DFT results

Q: What does HSEsol give for the (010) facet of In2Ga3PAs4 [Imm2] (slab thickness = 10.2 Å)?
A: The calculated direct band gap is 1.502 eV.

When Fe (Im-3m) is measured, the work function is 4.67 eV ((001) face).
Task: estimate the r2SCAN result for the (001) facet of A15 Fe (slab thickness = 5.0 Å).
Answer: work function Φ 3.86 eV

Task: estimate the rVV10 result for the point defect As_Te (next to 2 Mo and 1 V) in V2WMoTe8 [Pmm2] (1-in-16 replacement) (remark: doubtful: the average over energy may be far from the value at the Fermi level itself, and can even change the other way).
Answer: spin polarisation of the electronic states near the Fermi level -12.57 %

Task: estimate the LDA result for a neutral Ta-on-Co antisite in Ta4CoP [I422] (24-atom cell, from the pure elements) (remark: doubtful: it includes the strain energy of another functional's geometry).
Answer: formation enthalpy 2.81 eV

Task: estimate the PBEsol result for the point defect Sn_Mo in rocksaline MgMoN2 (1-in-8 replacement).
Answer: ΔE_sub 6.22 eV

Q: What does HISS+SOC give for the (010) facet of YAgSnTe3 [P21/m] (slab thickness = 8.5 Å)?
A: The calculated band gap is 1.41 eV.

Task: estimate the r2SCAN result for Pd2AgTe4 [Fd-3m].
Answer: unit-cell edge length a 11.47 angstrom

Q: What does r²SCAN+D4 give for the point defect V_In^× (site 2 of 3) in In2GaN3 [P-4m2] (vs. pure elements, 48 atoms/cell)?
A: The formation enthalpy is 6.30 eV.

Task: estimate the PBEsol+DMFT result for the point defect Ge_Mn^× (site 3 of 3) in La2Mn3ZnGe4 [P-4m2] (supercell of 30 atoms).
Answer: largest paramagnetic-state d-shell local moment at long times 2.819 μB and maximum equal-time d-shell moment 3.124 μB

Q: What does AM05 give for the (11-20) facet of NiAgF2 [R-3m] (slab thickness = 8.7 Å)?
A: The magnetization M is 0.47 Bohr magnetons per atom.

Q: What does PET-OMat-S (machine-learned potential) give for the point defect Al_Zn (site 2 of 2) in La4Zn3Si5 [P-6m2] (1-in-9 replacement)?
A: The ΔE_sub is 0.00 eV.

Q: What does r2SCAN give for the point defect Ge_Al^× in La3RhAl3Ge2 [P31m] (supercell of 27 atoms)?
A: The density of electronic states g(E) within roughly 0.4 eV on either side of the Fermi level is 0.413 states/eV per atom.

Task: estimate the HSE06 result for the (010) surface of IrRh2In3 [Cmmm] (13.1 Å film) (remark: doubtful: it includes the strain energy of another functional's geometry).
Answer: surface energy per unit area 1.43 J/m^2

Q: What does r2SCAN give for a neutral B interstitial in SrCu2Al3 [Cmcm] (24-atom cell, from the pure elements)?
A: The formation enthalpy is 1.49 eV.

Q: What does SevenNet-0 (machine-learned potential) give for ScPd2In7 [I4/mmm]?
A: The heat of formation is -0.39 eV per atom.

Q: What does MACE-MPA-0 (machine-learned potential) give for the point defect In_V (site 2 of 2) in TaV2SnS8 [P2/m] (1-in-4 replacement) (remark: doubtful: it includes the strain energy of another functional's geometry)?
A: The ΔE_sub is 1.35 eV.

When GaAs (F-43m) is measured, the electron affinity is 4 eV (single crystal, (100) face, photoemission yield spectroscopy).
Q: What does HSEsol give for the (100) surface of GaAs [P42/mnm] (17.3 Å film)?
A: The electron affinity χ is 3.93 eV.

Task: estimate the N12 result for Ru7Co [P-6m2].
Answer: density of electronic states g(E) within roughly 0.2 eV on either side of the Fermi level 0.918 states/eV per atom, spin polarisation of the electronic states near the Fermi level -2.60 % and max. atomic spin moment ms 1.050 μB

Task: estimate the HSE06 result for the (010) facet of AgZnInSe3 [Cm] (slab thickness = 6.2 Å).
Answer: ⟨dNN⟩ 2.484 angstrom, slab thickness d between the centres of the outermost atoms 4.787 angstrom and separation of the closest pair of atoms 2.377 angstrom

Task: estimate the BEEF-vdW result for a neutral Ti-on-W antisite in TiWP2 [P-3m1] (36-atom cell).
Answer: density of electronic states g(E) within roughly 0.4 eV on either side of the Fermi level 0.509 states/eV per atom

Q: What does LDA give for the (100) facet of Ca2Ir2In [P4/mbm] (slab thickness = 13.7 Å) (remark: doubtful: it includes the strain energy of another functional's geometry)?
A: The surface energy per unit area is 1.53 J/m^2.

Task: estimate the r2SCAN result for the (010) facet of Au3In2Sb [Cmcm] (slab thickness = 3.7 Å).
Answer: density of electronic states g(E) within roughly 0.2 eV on either side of the Fermi level 0.504 states/eV per atom

Task: estimate the LDA result for the (001) facet of CoGe [Pnma] (slab thickness = 12.1 Å).
Answer: work function Φ 4.47 eV

Task: estimate the N12 result for the (11-20) surface of PbGeTeO6 [P312] (7.7 Å film).
Answer: IP 7.04 eV